Calculated properties

crystal & symmetry & system & method & remark & enthalpy of formation [eV per atom] & expt. \\
\hline
SnPtS4 & P-3m1 & - & r2SCAN+rVV10 & doubtful: it includes the strain energy of another functional's geometry & -0.55 & - \\
SrTiH$_4$ & R$\bar{3}$m & - & vdW-DF3-opt2 & - & -0.38 & - \\
MnCr$_6$Al$_6$ & Immm & - & LDA & doubtful: it includes the strain energy of another functional's geometry & 0.13 & - \\
Mn2Co4GeSb & P4/mmm & - & PET-OMat-S (machine-learned potential) & - & -0.17 & - \\
NiCu$_3$Al$_4$ & Cmmm & - & MACE-MPA-0 (machine-learned potential) & doubtful: it relaxed to a cell whose proportions differ from the given one's by over 8% & -0.30 & - \\
HfSnO$_4$ & P4/nmm & - & r²SCAN & - & -2.72 & - \\
Hf$_6$CrSn$_2$ & P$\bar{6}$2m & - & MS1 & - & -0.25 & - \\
NiAgMn$_3$ & Cm & - & rev-vdW-DF2 & doubtful: it includes the strain energy of another functional's geometry & 0.36 & - \\
MgMnF$_6$ & P312 & - & WC & - & -2.74 & - \\
cubic perovskite rubidium lead trichloride & Pm$\bar{3}$m & - & r2SCAN+SOC & - & -1.64 & - \\
SnSi$_8$C & R3m & - & optB86b-vdW & doubtful: it includes the strain energy of another functional's geometry & 0.28 & - \\
wurtzite ZnSe & P63mc & started as wurtzite & SevenNet-l3i5 (machine-learned potential) & - & -0.71 & ZnSe (F-43m): formation enthalpy -164 kJ/mol (experimental value from handbooks) \\